Calculated properties

PBE0+D3(BJ)-ATM gives ordered Ba0.5Sr0.5TiO3 (P4mm) (-0.8% biaxial strain parallel to (001)) a theoretical band gap of 4.1 eV. When Ba0.5Sr0.5TiO3 (alloy, Pm-3m) is measured, the optical gap is 3.05 eV (film, spin-coated at 5500 rpm on Si, annealed at 850 C, Tauc plot from reflectance).
HSE06@PBE gives ordered Al0.75Ga0.25N (Pm-3m) a theoretical smallest direct gap of 3.233 eV. As measured, Al0.75Ga0.25N (alloy, wurtzite, P63mc) has a band gap of 5.25 eV (film, 300 K, deep-UV photoluminescence).